Calculated properties

Pt3Co3Fe2 (#115), (001) in-plane biaxial strain of -0.8% by CHGNet 0.3.0 (machine-learned potential) → E_strain 0.257 meV per atom, average in-plane stress (tensile positive) -0.384 GPa
YSb (#216) by PET-OMat-S (machine-learned potential) → bulk modulus K 36 GPa; vs measured: YSb (Fm-3m): bulk modulus 58 GPa
Al2GaB2N5 (#160), ordered, space group R3m, 25% unlike pairs by DFT (r2SCAN) → cell volume per atom 8.8 Å^3/atom
WSnO5 (#107) by DFT-PBEsol (remark: doubtful) → me* 1.08 mₑ
SnIn2La (#123), (110) in-plane biaxial strain of +1.5% by DFT-PBE → relative change in the (110) interplanar spacing -1.005 %
AgLaO2 (#166), under an applied pressure of 5 GPa by DFT-PBEsol → dilatation ΔV/V -4.380 %
ZrHf3Se8, two-dimensional structure by WC → calculated band gap Eg 0.50 eV
rock-salt MnS, in the MgS lattice by DFT-PBEsol → calculated band gap Eg 0.00 eV
GaInLa (#187) by SevenNet-0 (machine-learned potential) → Hill shear modulus 5.05 GPa, aggregate Young's modulus Y (VRH) 14.63 GPa, c11 66.92 GPa, c12 62.75 GPa, c13 42.08 GPa, c33 43.54 GPa
ZnCuO2 (#115), (001) in-plane biaxial strain of +2% by DFT (LDA) → cell volume per atom 11.1 Å^3/atom
PbSn3Se4 (#221) by DFT-PBEsol → cell volume per atom 26.8 Å^3/atom
TaPb2ScO6 (#25), (001) in-plane biaxial strain of -1% by DFT-PBEsol → E_strain 2.765 meV per atom, average in-plane stress (tensile positive) -3.049 GPa
GeSe, two-dimensional structure by DFT-PBE → mean in-plane stiffness (2D Young's modulus) 30.78 N/m
FeCo2CSn (#123) by revPBE (remark: doubtful: it includes the strain energy of another functional's geometry) → enthalpy of formation 0.09 eV/atom
InGa2AlSb4 (R3m) by PET-MAD-S 1.6 (machine-learned potential) → enthalpy of formation -0.23 eV/atom
Rb2S3 (Cmc21) by PBE+D4 → cell volume per atom 30.2 Å^3/atom; vs measured: volume 30.28 Å³/atom (diffraction)
PbGe7 (P3m1), +1% uniaxial strain along [0001] by AM05+SOC → density of electronic states g(E) within roughly 0.2 eV on either side of the Fermi level 0.153 states/eV per atom
cubic SnCsBr3, (001) in-plane biaxial strain of +1.6% by DFT-PBEsol → directional harmonic mean hole mass ⟨1/mh*⟩⁻¹ 0.042 mₑ, average in-plane stress (tensile positive) 0.844 GPa
In2NSb (#8) by DFT-PBEsol → cell length a 13.20 Å, cell length b 3.938 Å, length of lattice vector c 7.240 Å, density ρ 6.550 g/cm³, nearest-neighbor distance averaged over all atoms 2.329 Å, lattice angle β of the conventional cell 99.95 deg
AlInO3 (#155) by DFT-PBEsol → calculated band gap Eg 2.47 eV
TiSiO4 (#65) by DFT-PBE → cell volume per atom 9.4 Å^3/atom
Al2TaNbS8 (C2) by RPBE (remark: doubtful) → directional harmonic mean hole mass ⟨1/mh*⟩⁻¹ 1.106 mₑ
orthorhombic MgSiN2 by MS2 → directional harmonic mean hole mass ⟨1/mh*⟩⁻¹ 1.422 mₑ
B-Ta2O5, (010) in-plane biaxial strain of +0.75% by HSE06@PBE → calculated direct gap Eg,dir 5.158 eV; vs measured: unstrained Ta2O5 (Amm2): band gap 4.0 eV (powder, diffuse reflectance)
CO2 (#180) by DFT (r2SCAN) → energy relative to the P41212 phase 260.8 meV per atom
Ba2ZrTiO6 (P4/mmm), +1% uniaxial strain along [001] by DFT-PBEsol → E_strain 1.058 meV per atom, longitudinal stress in uniaxial tension (+) or compression (−) 2.642 GPa
FeCl2 (#12), (001) in-plane biaxial strain of +3% by DFT (LDA) (remark: not the ground state) → calculated band gap Eg 0.00 eV
Zn2SeS (P63mc) by HSE06@PBE → calculated direct gap Eg,dir 2.630 eV
GaPbLi2 (#123) by DFT-PBE (remark: without LO-TO splitting) → highest Γ-point phonon frequency 340 cm-1
HfGa2SrO6 (#44) by DFT (r2SCAN) → me* 0.50 mₑ
RuCo3Si8 (R-3m), at 6 GPa by DFT (r2SCAN) → dilatation ΔV/V -2.836 %
AlCuLi6 (#187) by DFT (r2SCAN) → length of lattice vector c 4.679 Å, density ρ 1.693 g/cm³